Simulation summary

HfLi2Na2S2O2 (C2/m, No. 12) was studied in DFT-HSE06, where its volume equals 15 Å³ per atom.
AgTi (Imma, No. 74) was studied in EAM (force field), where its volume equals 18 Å³ per atom. Measurements on AgTi (P4/mmm) find a volume of 17.17 Å³/atom (diffraction).
MoVB (Cmcm, No. 63) was studied in DFT-r2SCAN, where its volume equals 11 Å³ per atom.
Fe2SrBa3Se9 (P3m1, No. 156) (under an applied pressure of 6 GPa) was studied in DFT-PBEsol (remark: not the ground state), where its volume equals 23 Å³ per atom.
Ga4Co8NbTa3 (Pm-3m, No. 221) (opposite spins on successive (001) layers) was studied in DFT-PBEsol, where its volume equals 13 Å³ per atom.
HCl (Pm-3m, No. 221) (under an applied pressure of 1.5 GPa) was studied in DFT (LDA), where its volume equals 11 Å³ per atom. Measurements on HCl (Cmc21) at ambient pressure find a volume of 19.77 Å³/atom (diffraction).
Sn3Si7 (Cm) was studied in DFT-PBEsol, where its volume equals 24 Å³ per atom.
Y8ON (C2, No. 5) was studied in DFT-r2SCAN, where its volume equals 30 Å³ per atom.
Within DFT-HSE06, C14 TiCr2 (P63/mmc) (at 9 GPa) is found to have a volume of 13 Å³ per atom. In the lab, TiCr2 (P63/mmc) at ambient pressure shows a volume of 14.05 Å³/atom (diffraction).
Within r2SCAN+D3(BJ), Hf2Sn3S6Se4 (P3m1) is found to have a volume of 24 Å³ per atom.
Within WC, Ag2BaO2 (I41/amd, No. 141) is found to have a volume of 18 Å³ per atom.
Bi2AlSe4 (R-3m, No. 166) was studied in vdW-DF3-opt1, where its volume equals 25 Å³ per atom.
Cu2CdSrAs2 (P-3m1, No. 164) was studied in PET-MAD-S 1.6 (machine-learned potential), where its volume equals 20 Å³ per atom.
Within HISS, ZrHfB4 (P6/mmm, No. 191) (-1% (10-10) biaxial strain) is found to have a volume of 10 Å³ per atom.
Y3Mg2 (P4/mmm, No. 123) (under an applied pressure of 3 GPa) was studied in DFT-PBEsol, where its volume equals 26 Å³ per atom.
GaAuSe2 (Ibam, No. 72) was studied in HSE06+D3, where its volume equals 23 Å³ per atom.